Simulation summary

Compound & Space group & Case & Theory & Result & experimental value \\
\hline
trigonal cesium hexafluorohafnate(0001) surface & P$\bar{3}$m1 & - & DFT-r2SCAN & valence band maximum below the vacuum level 8.24 eV & - \\
triclinic sodium bismuth tungstate & P$\bar{1}$ & - & DFT-HSE06 & theoretical smallest direct gap 4.61 eV; bandgap calculated with spin–orbit coupling (SOC) 4.11 eV & NaBiW2O8 (alloy, I41/a): band gap 3.6 eV (10 K, optical transmission), band gap 3.47 eV (optical absorption) \\
tetragonal LuCu$_4$Sc$_3$O$_4$Se$_4$ & P4mm & temperature: 600, bands: hse06, doping: 21 & Boltzmann transport at a constant relaxation time (r²SCAN's bands fitted to HSE06's, with spin-orbit coupling) & S (p-type, 10²¹ cm⁻³, 600 K, constant τ) 135 μV/K; conductivity effective mass m*$_c$ at 600 K for a hole concentration of 10²¹ cm⁻³ 0.89 m₀; N$_v$*K* at 600 K for a hole density of 10²¹ cm⁻³ 5.1; maximum p-type power factor at 600 K (τ = 10 fs) 58.7 μW/(cm K²); best-axis power factor S²σ at optimal hole doping at 600 K for a relaxation time of 10 fs 88.1 μW/(cm K²); p-type power factor anisotropy at 600 K (best-axis peak over worst-axis value at the same doping) 44.9 & - \\
orthorhombic Pa$_2$BeB$_{10}$ & Cmmm & - & r²SCAN, harmonic & softest optical mode frequency at the Γ point (r2SCAN, negative for an unstable mode) 104 cm^-1; maximum Γ-point phonon frequency ω$_{max}$ (r²SCAN, no non-analytic term correction) 1286 cm^-1; softest cell-doubling zone-boundary phonon in r2SCAN (imaginary frequencies given as negative) 82 cm^-1; wavenumber of the largest imaginary mode at the r²SCAN level (written as negative, 0 if absent) 0 cm^-1; maximum phonon wavenumber at the r2SCAN level 1286 cm^-1; average phonon frequency (r2SCAN) 569 cm^-1 & - \\